Computed values

Formula	Symmetry	System	lab value	Method	Remark	Result
Cd2SeTe	R-3m	-	-	DFT-PBEsol	-	volume 24.7 Å³/atom
Al3PAs2	Imm2	in the Ga3PAs2 lattice	-	DFT-PBEsol	-	hole mass (harmonic mean over directions) 0.275 m_e; shear modulus (Hill average) 41.51 GPa; Young's modulus (Hill average) 106.5 GPa; Poisson's ratio (Hill average) 0.282; longitudinal speed of sound in a polycrystal 6.413 km/s
GaIn2Sc2N5	Cm	-	-	DFT-PBEsol	-	static permittivity 57.8
BaPbSn2O6	Pmm2	-	-	SevenNet-0 (machine-learned potential)	without LO-TO splitting	top optical phonon 632 cm-1
Cu2MgSr2Bi2O8	I4/mmm	at 6 GPa	-	PBE+D3	doubtful	density of states within about 0.4 eV of the Fermi level 0.158 states/eV per atom
Sn3GeO8	Pmmm	+2.25% shear strain between [001] and [010]	-	PET-OMat-S (machine-learned potential)	-	energy relative to the unstrained cell 0.662 meV/atom; shear stress 0.891 GPa
Au2P3	C2/m	[001] axis strained uniaxially by +1.5%	-	DFT (r2SCAN)	-	longest distance from P to its first shell of neighbours 2.352 Å; mean transverse strain -0.487 %
In2SbP	P-4m2	-	-	PET-OMAD-S (machine-learned potential)	-	lowest optical phonon at the zone centre (negative if imaginary) 50.09 cm⁻¹
Cu2AuI3	P3m1	-	-	HSE03	-	calculated band gap 1.57 eV
In2ScYN4	Pmm2	[100] axis strained uniaxially by -0.8%	-	optB86b-vdW	-	energy relative to the unstrained cell 0.853 meV/atom; uniaxial stress, positive in tension -2.517 GPa
GaB3N2As2	Pmm2	at 8 GPa	-	LAK	-	calculated smallest direct gap 0.766 eV
SnHfS4	P3m1	ε_biax = +1% in the (0001) plane	-	PET-OMat-S+D3(BJ) (machine-learned potential)	-	energy relative to the unstrained cell 2.334 meV/atom; mean in-plane stress, positive in tension 1.656 GPa
W2MoO9	Cmmm	-	-	DFT (r2SCAN)	-	calculated band gap 0.60 eV
ZnHgS2	P3m1	[11-20] axis strained uniaxially by +1.5%	-	DFT-PBEsol	-	lowest optical phonon at the zone centre (negative if imaginary) 38.97 cm⁻¹
BiTl2SbS4	C2/m	-	-	DFT-PBE	doubtful: the gap is so narrow that the bands may be crossed or inverted	calculated smallest direct gap 0.040 eV
BaCaZrSnO6	F-43m	-	-	DFT-PBE	-	calculated smallest direct gap 3.878 eV
NaV3Ni2O8	Cm	-	-	DFT (r2SCAN)	-	largest spin moment on one atom 1.670 μB
MgZnO2	R3m	+1.6% biaxial strain in the (0001) plane, other dimensions held	-	rigid-ion Morse (force field)	-	energy relative to the unstrained cell 5.703 meV/atom; mean in-plane stress, positive in tension 4.637 GPa
Mo2Se3Te	P3m1	[11-20] axis strained uniaxially by -1.2%	Mo2Se3Te (alloy, P63/mmc): optical gap 1.42 eV (1 layer, photoluminescence peak)	DFT (r2SCAN)	-	calculated band gap 0.69 eV
CrCo2Si	Fm-3m	-	-	DFT (LDA)	-	largest spin moment on one atom 1.930 μB
AlGaP2	R3m	-	-	DFT-PBE	-	elastic constant C33 162.9 GPa; elastic constant C44 43.25 GPa; Poisson's ratio (Hill average) 0.245; Vickers hardness (empirical estimate) 7.387 GPa; longitudinal speed of sound in a polycrystal 6.781 km/s; transverse speed of sound in a polycrystal 3.939 km/s
Ti3HfSi4	Pm	ε_biax = -1.5% in the (001) plane	-	DFT (r2SCAN)	-	longest distance from Ti to its first shell of neighbours 2.836 Å; strain normal to the (001) plane 1.345 %
Mg5Se2Te3	I-4m2	-	-	DFT-PBEsol	doubtful	hole mass (harmonic mean over directions) 0.459 m_e
Cr5FeSe3Te3	P3m1	-0.5% biaxial strain in the (0001) plane	-	DFT-PBEsol	-	net moment 1.47 μB/atom